Cu3Au-type PtCu3
functional: GGA-PBEsol
K0: 198 GPa

antifluorite sodium oxide
functional: PET-OMAD-S (machine-learned potential)
K0: 49 GPa
experiment: bulk modulus 55.6 GPa (synchrotron powder X-ray diffraction in a diamond anvil cell)

rock salt indium phosphide
functional: GGA-PBEsol
K0: 85 GPa
experiment: bulk modulus 130 GPa (6-coordinate, high-pressure phase)

ordered BaTe0.5Se0.5 in No. 123
functional: LDA
K0: 39 GPa

rock salt rubidium fluoride, at 3 GPa
functional: PET-OMAD-S (machine-learned potential)
K0: 43 GPa
experiment: RbF (rock salt, Fm-3m) at ambient pressure: bulk modulus 26.65 GPa (295 K, isothermal, from single-crystal constants, ultrasonic pulse)

Al2S3 in Cc
functional: GGA-PBEsol
K0: 33 GPa

ordered Sc0.5Ga0.5N in No. 166
functional: GGA-PBEsol
K0: 219 GPa

rock salt potassium chloride in No. 225
functional: LDA
K0: 24 GPa
experiment: bulk modulus 18.2 GPa (298 K, adiabatic)